DFT results

Cu1 Te2 Y1 (P3m1) | r²SCAN+rVV10 | net moment: 0.0 μB per atom
C1 N1 Ta1 W1 (Pmm2) | r2SCAN | bulk modulus: 379 GPa
Ba2ZnH6 (P-3m1) | r²SCAN+rVV10 | bulk modulus: 46 GPa
Co1 Si1 Ta1 (Pnma) | r2SCAN | root-mean-square Fermi velocity: 2.23 10⁵ m/s | plasma frequency along a: 1.18 eV | plasma frequency along b: 1.74 eV | plasma frequency along c: 1.46 eV
La6ZnSnN2 (Fm-3m) | r2SCAN | bulk modulus: 71 GPa
La1 Ni1 Ru1(213) (Imma), spin-paired calculation | PBEsol | work function: 3.1 eV
kagome iron monostannide(10-10) | r2SCAN | work function: 4.3 eV [observed: FeSn (hexagonal kagome (alternating Fe3Sn and Sn2 layers), P6/mmm): work function = 4.1 eV (film, (0001) face, secondary electron cut-off photoemission)]
Ga18 Ta1 Ti6 Zn3 (R-3) | RPBE | adsorption energy of H by RPBE: -0.21 eV
N2 O2 Re1 Si1 Zn1(001) (P-4m2) | r2SCAN (remark: may be polar) | surface energy: 1.8 J/m²
K5Na24 (I-43m) | r2SCAN | density: 0.98 g/cm³ | energy above competing phases: 15 meV/atom | cohesive energy: 1.02 eV/atom | states at Fermi level: 0.50 per eV per atom
Ge2 K1 Ni1 Pt1 (F222) | r2SCAN | volume: 22 Å³ per atom
Ti17Ta3PtAu11C16 (P-3m1) | r2SCAN | shear modulus: 97 GPa | Young's modulus: 252 GPa